{"formula": "SnGeN2", "sg": "Ima2", "xc": "r2SCAN", "calculated smallest direct gap [eV]": 1.769}
{"formula": "ScInSi₂O₇", "sg": "C2", "xc": "PBE", "calculated smallest direct gap [eV]": 3.477}
{"formula": "HfZrO4", "sg": "Cmmm", "case": "-1.6% uniaxial strain along [001]", "xc": "GW (G₀W₀@PBE)", "calculated smallest direct gap [eV]": 5.221}
{"formula": "ZrSe2", "case": "sheet, on the lattice of SnSe2", "xc": "HSEsol", "calculated smallest direct gap [eV]": 1.883}
{"formula": "C₃Sn₃N₈", "sg": "P-6", "case": "10 GPa", "xc": "HSE06@PBE", "calculated smallest direct gap [eV]": 1.595}
{"formula": "ordered AlP₀.₅As₀.₅", "sg": "P-4m2", "xc": "PBE", "calculated smallest direct gap [eV]": 1.490}
{"formula": "ZrSnS2Se2", "sg": "C2", "case": "+1.5% uniaxial strain along [010]", "xc": "PBE0@PBE", "calculated smallest direct gap [eV]": 2.741}
{"formula": "Cd₂HgTe₃", "sg": "P3m1", "case": "strained +0.75% in shear between [1-100] and [11-20]", "xc": "PBE0", "calculated smallest direct gap [eV]": 1.377}
{"formula": "K6HgTe4", "sg": "P63mc", "xc": "HSE06@PBE", "calculated smallest direct gap [eV]": 1.984}
{"formula": "La₂V₂O₉", "sg": "C2/m", "case": "7.5 GPa", "xc": "PBEsol", "remark": "doubtful: the gap is so narrow that the bands may be crossed or inverted", "calculated smallest direct gap [eV]": 0.024}
{"formula": "ordered Ge₁.₅Si₁.₅N₄", "sg": "P-6", "case": "+3% equibiaxial strain in (0001), other strain components zero", "xc": "PBE", "calculated smallest direct gap [eV]": 2.478}
{"formula": "GeBiGaS₄", "sg": "R3m", "xc": "rev-vdW-DF2", "remark": "doubtful: the gap is so narrow that the bands may be crossed or inverted", "calculated smallest direct gap [eV]": 0.089}
{"formula": "SnSe₂O₆", "sg": "Pa-3", "case": "under uniaxial strain of -0.75% in the [001] direction", "xc": "HSE06@PBE", "calculated smallest direct gap [eV]": 4.733}
{"formula": "orthorhombic InS", "xc": "SCAN", "calculated smallest direct gap [eV]": 1.926, "measured": "smallest direct gap = 2.58 eV (orthorhombic, single crystal, 10 K, optical absorption)"}
{"formula": "Rb3Au3Sb2", "sg": "R-3m", "case": "-1.5% uniaxial strain along [0001]", "xc": "HSE06@PBE", "calculated smallest direct gap [eV]": 1.625}
{"formula": "ZrTiO4", "sg": "Pnc2", "xc": "PBE+U+D3(BJ)-ATM", "calculated smallest direct gap [eV]": 3.331, "measured": "ZrTiO4 (alloy, Pbcn): band gap = 3.65 eV (diffuse reflectance at room temperature)"}
{"formula": "MnZrO₃", "sg": "R-3", "xc": "HSE06", "calculated smallest direct gap [eV]": 4.436, "largest spin moment on one atom [μB]": 4.550}
{"formula": "B₂S₂Te", "sg": "I4₁md", "xc": "HSE06", "calculated smallest direct gap [eV]": 2.713}
{"formula": "ordered MgS₀.₅Te₀.₅", "sg": "P3m1", "case": "+2.4% equibiaxial strain in (11-20), other strain components zero", "xc": "GW (G₀W₀@PBE)", "calculated smallest direct gap [eV]": 2.465}
{"formula": "ordered Ge₀.₂₅Sn₀.₇₅S₁.₂₅Se₀.₇₅", "sg": "Pm", "case": "(001) biaxial strain, ε = -0.8%", "xc": "r2SCAN", "calculated smallest direct gap [eV]": 0.763}
{"formula": "GaP", "sg": "R-3m", "case": "12 GPa", "xc": "PBEsol", "calculated smallest direct gap [eV]": 1.268, "measured": "GaP (F-43m) at ambient pressure: smallest direct gap = 2.9 eV"}
{"formula": "Rb5AuSb2", "sg": "R-3m", "case": "on the lattice of K5AuSb2", "xc": "PBE", "calculated smallest direct gap [eV]": 1.276}
{"formula": "ordered Sn₀.₁Si₀.₄Ge₀.₅", "sg": "I-4m2", "case": "(001) biaxial strain, ε = -3.6%", "xc": "r2SCAN", "calculated smallest direct gap [eV]": 0.547}
{"formula": "ordered Hg₀.₅Zn₀.₅S₀.₅Se₀.₅", "sg": "R3m", "case": "under uniaxial strain of +1% in the [0001] direction", "xc": "HSE06@PBE", "calculated smallest direct gap [eV]": 1.176}
{"formula": "wurtzite InN", "sg": "P63mc", "xc": "r2SCAN+D3(BJ)", "remark": "doubtful: the gap is so narrow that the bands may be crossed or inverted", "calculated smallest direct gap [eV]": 0.090, "measured": "band gap = 0.7 eV (approximate)"}
{"formula": "ordered Cd₀.₅Zn₀.₅Te", "sg": "P3m1", "case": "(0001) biaxial strain, ε = -0.8%", "xc": "HSE06", "calculated smallest direct gap [eV]": 1.472}
{"formula": "BaSrTi2O6", "sg": "P4/mmm", "xc": "HSE06", "calculated smallest direct gap [eV]": 3.316, "measured": "BaSrTi2O6 (alloy, Pm-3m): smallest direct gap = 3.96 eV (film, optical transmittance)"}
{"formula": "ordered WSe₁.₅S₀.₅", "case": "2D sheet, both in-plane lattice constants changed by +4.8%", "xc": "PBEsol", "calculated smallest direct gap [eV]": 1.107}
{"formula": "ordered Cd₀.₅Hg₀.₅Se", "sg": "P3m1", "xc": "HSE06", "calculated smallest direct gap [eV]": 0.599}
{"formula": "ScTeCl", "case": "2D sheet, both in-plane lattice constants changed by +2%", "xc": "PBEsol", "calculated smallest direct gap [eV]": 1.507}
{"formula": "RbLiF2", "sg": "C2/c", "case": "+1.6% uniaxial strain along [100]", "xc": "r2SCAN", "calculated smallest direct gap [eV]": 7.298}
{"formula": "Mg₄CuGaO₆", "sg": "P2/m", "case": "2 GPa", "xc": "HSE06", "calculated smallest direct gap [eV]": 2.302}